Simulation summary

Compound, Space group, Case, Theory, Calculated band gap [eV], experiment
CdI2-type palladium ditelluride, -, "(10-10)-oriented surface, 17.6 Å film", DFT (PBE), 0.0, "bulk PdTe2 (P-3m1): band gap = 0 eV (a metal, no gap)"
Fe2Ni, Immm, -, DFT (r2SCAN), 0.0, -
CsVAs2Te7, C2, "(100)-oriented surface, 5.3 Å film", AM05, 0.3, -
HfSiN2O, Cm, -, PBE0@PBE, 5.2, -
3R-MoSe2, R3m, "sheet, 1 layer", optB88-vdW, 1.4, "MoSe2 (R3m): optical gap = 1.54 eV (nanostructure, 1 layer, photoluminescence)"
Mg2ZnO3, P21/m, "(100)-oriented surface, 15.3 Å film", DFT-LDA, 0.0, -
Ge2Sb4SeTe7, Cm, -, rev-vdW-DF2, 0.2, -
naquite (iron monosilicide), -, -, MS2, 0.6, "band gap = 0.07 eV (cubic B20, single crystal, infrared reflectivity)"